Calculated properties

## Y2CrVO8 (space group F222)
r2SCAN+U shifted to the HSE06 gap results
refractive index at 589 nm (along a): 2.24
refractive index at 589 nm (along b): 2.04
refractive index at 589 nm (along c): 2.02

## triclinic C9H9N3O6 (space group #2)
r2SCAN+rVV10 results
distance to the next valence band: 0.03 eV

## orthorhombic C12H18AgN5O3S (space group #31)
r2SCAN+rVV10 results
electrons per atom (filled shells, Ag 4d): 9.9
band centre from the valence band top (filled shells, Ag 4d): -2.22 eV
electrons per atom (filled shells, C 2p): 2.7
band centre from the valence band top (filled shells, C 2p): -5.73 eV
electrons per atom (filled shells, O 2p): 4.9
band centre from the valence band top (filled shells, O 2p): -3.95 eV

## Cu3Ga3Te4Se2 (space group C2)
r2SCAN+rVV10 results
band centre from the valence band top (filled shells, Te 5s): -11.84 eV
electrons per atom (filled shells, Te 5p): 4.4
band centre from the valence band top (filled shells, Te 5p): -3.38 eV
electrons per atom (filled shells, Se 4p): 4.6
band centre from the valence band top (filled shells, Se 4p): -3.99 eV

## tetragonal NiCu2Zn (space group #119)
r2SCAN results
absorption of a small sphere in water (400 to 700 nm): 19 μm²/μm³
absorption of a small sphere in water (700 to 1350 nm): 4.8 μm²/μm³

## Ag2Au (space group Immm)
r2SCAN results
reflectance (450 nm): 59 %
reflectance (550 nm): 91 %
reflectance (633 nm): 93 %
reflectance (650 nm): 93 %

## rhombohedral Ho7FeI12 (space group #148)
HSE06 results
remark: 4f levels left out
calculated band gap: 0.5 eV

## tetragonal CuSnSeF (space group #129)
r2SCAN results
mean Bader basin volume (Cu): 13.1 Å³
mean Bader basin volume (Sn): 19.7 Å³
mean Bader basin volume (Se): 24.9 Å³
mean Bader basin volume (F): 13.1 Å³

## Zr2Fe3Al (space group R-3m)
r2SCAN results
remark: metallic, and in good metals electrons carry most of the heat
bulk over shear modulus: 1.78
longitudinal sound speed: 5.79 km/s
transverse sound speed: 3.28 km/s
mean sound speed: 3.65 km/s
Debye temperature: 437 K
minimum lattice thermal conductivity: 1.1 W/(m K)

## monoclinic ferric selenide (Fe2Se3) (space group #12)
r2SCAN results
mean Bader charge (Fe): 1.07 e
mean Bader charge (Se): -0.72 e

## monoclinic Sc6P2TeSe3 (space group #12)
r2SCAN results
remark: metallic, and in good metals electrons carry most of the heat
bulk over shear modulus: 1.55
longitudinal sound speed: 5.79 km/s
transverse sound speed: 3.41 km/s
mean sound speed: 3.78 km/s
Debye temperature: 409 K
minimum lattice thermal conductivity: 0.93 W/(m K)

## CuInPuS3 (space group Cmcm)
r2SCAN results
net magnetic moment: 0.0 μB per atom

## tetragonal NaBiWMoO8 (space group #82)
HSE06 results
calculated least direct gap: 4.43 eV
calculated band gap with spin-orbit coupling: 3.47 eV
calculated least direct gap with spin-orbit coupling: 3.82 eV
expt.: NaBiWMoO8 (alloy, I41/a): band gap 3.24 eV (optical absorption)

## orthorhombic La2NiGaSi2 (space group #44)
r2SCAN results
colour CIELAB (L*): 74
colour CIELAB (a*): -1
colour CIELAB (b*): 2
colour CIELAB (C*): 2

## tetragonal Zr12TiIn3 (space group #123)
r2SCAN results
bulk modulus: 99 GPa

## Rb2AcPuS4 (space group P2/m)
r2SCAN+rVV10 results
hole mass (along b): 2.6 m_e
hole mass (at 2° from a): 5.5 m_e
hole mass (at 2° from the normal to the ab plane): 30 m_e